Computed values

Q: What does rev-vdW-DF2 give for a sheet of W2MoS6 in Cm (2 layers) (remark: doubtful)?
A: The ionization energy is 5.42 eV.

Experiment gives NdCsTe2 (R-3m) a = 4.614, c = 26.539 Å (diffraction).
Q: What does PBEsol give for NdCsTe₂ in R3̄m, no. 166 (remark: not the ground state)?
A: The cell length a is 4.592 Å, the length of lattice vector c is 26.31 Å, the D_calc is 5.521 g/cm3, the mean distance to the closest neighbouring atom is 3.305 Å and the shortest nearest-neighbor distance is 3.150 Å.

Task: estimate the r²SCAN result for the V_Nb⁰ defect in Nb₂TaBaO₆ in Amm2, no. 38 (30-atom supercell, elemental reference states) (remark: doubtful: it includes the strain energy of another functional's geometry).
Answer: formation energy -0.66 eV

Task: estimate the HSE06@PBE result for a freestanding sheet of Cd₂MgCl₆ in P3̄1m, no. 162 (thickness 1 layer).
Answer: electron affinity 3.37 eV

Task: estimate the PBEsol result for a (001)-oriented surface of PtCoFe₂ in Cmcm, no. 63 (4.1 Å thick film).
Answer: γ_surf 2.11 J m-2

Q: What does SevenNet-0 (machine-learned potential) give for a (001)-oriented surface of MoHfSi in Pnma, no. 62 (16.4 Å thick film)?
A: The γ_surf is 2.28 J m-2.

Q: What does PBE0 give for ordered Sn₀.₆₂₅Si₀.₃₇₅ in P4̄3m, no. 215?
A: The computed band-gap energy is 0.88 eV.

Q: What does PBE give for the In_Sn defect (site 1 of 2) in Sn₂Si₃C₂Ge₃ in P1, no. 1 (1/6 substitution)?
A: The density of electronic states g(E) within roughly 0.4 eV on either side of the Fermi level is 0.116 states/eV per atom.